First-principles data

Calculations on CdTaNbO6 (P3) with r2SCAN meta-GGA yield a calculated minimum vertical gap between the valence and conduction bands of 3.84 eV and a calculated E_gap with SO coupling of 3.83 eV.

Calculations on hexagonal Be₄MoC₃ (P6₃/mmc, No. 194) with HSE06 hybrid DFT yield a calculated minimum vertical gap between the valence and conduction bands of 0.86 eV.

With HSE06 hybrid DFT, we obtain for monoclinic GaScS₃ (Cc, No. 9) a calculated minimum vertical gap between the valence and conduction bands of 3.22 eV.

With r2SCAN+U, we obtain for Cu3In2GaO6 (C2/m) a calculated minimum vertical gap between the valence and conduction bands of 1.12 eV and a calculated E_gap with SO coupling of 1.07 eV.

With HSE06 hybrid DFT, we obtain for tetragonal Si₂C (P4₂/ncm, No. 138) a calculated minimum vertical gap between the valence and conduction bands of 2.31 eV.

With r2SCAN meta-GGA, we obtain for pyrite-type PtP₂ (Pa-3, No. 205) (ISPIN = 1) a calculated minimum vertical gap between the valence and conduction bands of 1.73 eV.

With HSE06+D3, we obtain for HfSe2S (P21/m) a calculated minimum vertical gap between the valence and conduction bands of 1.08 eV, a crystal density of 7.25 g cm⁻³ and a signed distance to the hull of all other phases (positive above) of -24 meV atom⁻¹.

Calculations on trigonal Ta₂Li₂TeSe₃ (P3m1, No. 156) with HSE06 hybrid DFT yield a calculated minimum vertical gap between the valence and conduction bands of 1.27 eV.

With HSE06 hybrid DFT, we obtain for triclinic Bi₆PbO₁₂ (P-1, No. 2) a calculated minimum vertical gap between the valence and conduction bands of 2.22 eV and a calculated E_gap with SO coupling of 2.08 eV.

Calculations on Ba3InP3 (Pnma) with HSE06 hybrid DFT yield a calculated minimum vertical gap between the valence and conduction bands of 1.23 eV.

With r2SCAN meta-GGA, we obtain for TiSn2O4 (P42/mbc) a calculated minimum vertical gap between the valence and conduction bands of 1.28 eV. As measured, it has a band gap of 1.5 eV (powder, surface photovoltage spectroscopy).

With HSE06 hybrid DFT, we obtain for rhombohedral B₈AsP (R3m, No. 160) a calculated minimum vertical gap between the valence and conduction bands of 2.17 eV.

With HSE06 hybrid DFT, we obtain for monoclinic Cd₃Te₂S (Cc, No. 9) a calculated minimum vertical gap between the valence and conduction bands of 1.49 eV.

With HSE06+D3, we obtain for monoclinic CH₃BO₂N₂ (P2₁, No. 4) a calculated minimum vertical gap between the valence and conduction bands of 5.85 eV, a crystal density of 1.92 g cm⁻³ and a signed distance to the hull of all other phases (positive above) of 82 meV atom⁻¹.

With r2SCAN meta-GGA, we obtain for cubic Ta₂CdN₄ (Fd-3m, No. 227) a calculated minimum vertical gap between the valence and conduction bands of 0.65 eV.

With r2SCANh, we obtain for orthorhombic InSi₂P (Pmn2₁, No. 31) a calculated minimum vertical gap between the valence and conduction bands of 1.45 eV, a crystal density of 3.72 g cm⁻³ and a signed distance to the hull of all other phases (positive above) of 47 meV atom⁻¹.

With HSE06 hybrid DFT, we obtain for hexagonal AlS (P6₃/mmc, No. 194) a calculated minimum vertical gap between the valence and conduction bands of 3.39 eV, a crystal density of 2.01 g cm⁻³ and a signed distance to the hull of all other phases (positive above) of 1 meV atom⁻¹.

Calculations on rhombohedral AlBe₂AgO₄ (R-3m, No. 166) with HSE06 hybrid DFT yield a calculated minimum vertical gap between the valence and conduction bands of 4.02 eV.

Calculations on LaGd2AcCu2TiO10 (P21) with r2SCAN+U yield a calculated minimum vertical gap between the valence and conduction bands of 1.78 eV.

Calculations on orthorhombic ZnBe₂Po₃ (Fdd2, No. 43) with HSE06 hybrid DFT yield a calculated minimum vertical gap between the valence and conduction bands of 1.68 eV.

With HSE06 hybrid DFT, we obtain for HgZn2S3 (Imm2) a calculated minimum vertical gap between the valence and conduction bands of 2.01 eV, a crystal density of 5.44 g cm⁻³ and a signed distance to the hull of all other phases (positive above) of 9 meV atom⁻¹.

Calculations on trigonal ZnMgBaP₂ (P3m1, No. 156) with r2SCANh yield a calculated minimum vertical gap between the valence and conduction bands of 2.00 eV, a crystal density of 4.07 g cm⁻³ and a signed distance to the hull of all other phases (positive above) of 23 meV atom⁻¹.

With HSE06 hybrid DFT, we obtain for OsTe2 (Pnnm) a calculated minimum vertical gap between the valence and conduction bands of 1.58 eV.

With r2SCAN+U, we obtain for BiVO3 (P21/c) a calculated minimum vertical gap between the valence and conduction bands of 1.33 eV.

Calculations on CsAuSiP2 (Cmme) with r2SCAN meta-GGA yield a calculated minimum vertical gap between the valence and conduction bands of 0.56 eV.

With r2SCANh, we obtain for cubic TiSrO₃ (Pm-3m, No. 221) a calculated minimum vertical gap between the valence and conduction bands of 3.47 eV, a calculated E_gap with SO coupling of 3.09 eV, a crystal density of 5.15 g cm⁻³ and a signed distance to the hull of all other phases (positive above) of -48 meV atom⁻¹. As measured, it has a smallest direct gap of 3.75 eV (cubic perovskite), a band gap of 3.1 eV (cubic perovskite) and a density of 5.1 g/cm³ (cubic, 298 K).

With HSE06 hybrid DFT, we obtain for monoclinic Ga₁₂Zn₅O₂N₁₄ (Pm, No. 6) a calculated minimum vertical gap between the valence and conduction bands of 1.90 eV.

Calculations on WTeSe (P-6m2) with HSE06+D3 yield a calculated minimum vertical gap between the valence and conduction bands of 1.17 eV, a calculated E_gap with SO coupling of 0.86 eV, a crystal density of 10.34 g cm⁻³ and a signed distance to the hull of all other phases (positive above) of 33 meV atom⁻¹.

With HSE06 hybrid DFT, we obtain for tetragonal MgCu₂K₃F₉ (P4/nbm, No. 125) a calculated minimum vertical gap between the valence and conduction bands of 4.37 eV.

With HSE06 hybrid DFT, we obtain for tetragonal BeSiP₂ (I-42d, No. 122) a calculated minimum vertical gap between the valence and conduction bands of 1.85 eV, a crystal density of 2.48 g cm⁻³ and a signed distance to the hull of all other phases (positive above) of -148 meV atom⁻¹.

With r2SCAN+rVV10, we obtain for triclinic Al₂In₂Be₂SeS₇ (P1, No. 1) a calculated minimum vertical gap between the valence and conduction bands of 2.70 eV.

With r2SCAN+rVV10, we obtain for Cs4Te3SeS2 (P1) a calculated minimum vertical gap between the valence and conduction bands of 1.19 eV.